Calculated properties

Formula, Symmetry, System, Method, Calculated band gap [eV], experiment
BN, "P-6m2, no. 187", "2D sheet, 1 layer", PW91, 4.7, "BN (P-6m2): optical gap 5.83 eV (film, 1 layer, UV-vis absorption)"
NaNO₂, "Imm2, no. 44", "(010) surface, 13.6 Å film", PBE0@PBE, 4.6, "bulk NaNO2 (Imm2): optical gap 3.14 eV (single crystal, 298 K, approximate, optical absorption edge)"
TiMoN₂, "P-6m2, no. 187", "(11-20) surface, 5.2 Å film", RPBE, 0.0, -
Sb₂Te₃, "R-3m, no. 166", "2D sheet, 1 layer", HSE06+D3(BJ), 1.0, "bulk Sb2Te3 (tetradymite, R-3m): band gap 0.3 eV (298 K)"